First-principles data

| Crystal | Space group | Case | Theory | Remark | V/N [Å3/atom] | experiment |
|---|---|---|---|---|---|---|
| LaY2Co4Ga2 | C2/m, #12 | - | PBEsol | - | 17.5 | - |
| Sr2RuS4 | I4/mmm, #139 | P = 4 GPa | SCAN+rVV10 | - | 21.5 | - |
| CI4 | I-42m, #121 | - | HSE06+D3 | - | 40.7 | - |
| Fe3CoPd2 | C2/m, #12 | - | EAM (force field) | - | 12.8 | - |
| Sr2Ta2O7 | C2/m, #12 | - | PBEsol | - | 17.7 | Sr2Ta2O7 (Cmc21): volume = 13.84 Å³/atom (diffraction) |
| MgLa2TiO6 | R-3, #148 | - | MACE-MPA-0 (machine-learned potential) | - | 12.4 | MgLa2TiO6 (P21/c): volume = 12.10 Å³/atom (diffraction) |
| Sr2ZnO2Cl2 | C2/m, #12 | - | r2SCAN | - | 20.4 | - |
| ordered NaIn0.5Al0.5Te2 | I-4, #82 | - | PBEsol | - | 35.2 | - |
| NbRh2Zn | I4/mmm, #139 | - | PBEsol | - | 14.3 | - |
| NiS | Cmc2_1, #36 | - | PBEsol | - | 15.3 | NiS (R3m): volume = 13.96 Å³/atom (diffraction) |
| Cd4Zn4Se7Te | P3m1 | - | PET-OMat-S (machine-learned potential) | - | 27.4 | - |
| Co2S | Cmcm, #63 | P = 8 GPa | rev-vdW-DF2 | - | 12.5 | - |
| MoMnIrGe | F-43m | - | rSCAN | doubtful | 14.0 | - |
| Ba3Lu2Se6 | I4/mmm, #139 | - | MS0 | - | 33.1 | - |
| HfTa2W8 | C2/m, #12 | - | PET-OMat-S (machine-learned potential) | - | 16.8 | - |
| B4NP2As | Pmm2, #25 | - | HSE06 | - | 10.5 | - |
| MoRu4Al3 | Cmmm | Cmmm order with 42% unlike pairs | PET-MAD-S 1.6 (machine-learned potential) | - | 13.7 | - |
| Nb2NiPt | P2/m, #10 | - | PBEsol | - | 14.9 | - |
| Cr2Ir | Fd-3m | +0.5% biaxial strain in the (001) plane | r2SCAN | - | 12.2 | - |
| RbAuF4 | P4/mmm, #123 | - | MS0 | - | 19.3 | RbAuF4 (I4/mcm): volume = 18.86 Å³/atom (diffraction) |
| ZrMoWO8 | Cm | at 6 GPa | revTPSS | - | 12.9 | - |
| CrNb3C2N2 | P3m1, #156 | - | PBEsol | - | 10.2 | - |
| VFe | P4/mmm, #123 | - | r2SCAN | doubtful | 12.4 | VFe (Pm-3m): volume = 12.32 Å³/atom (diffraction) |
| Fe6Pt5Ni | Immm, #71 | (100)-plane biaxial strain: -1% | r2SCAN | - | 13.4 | - |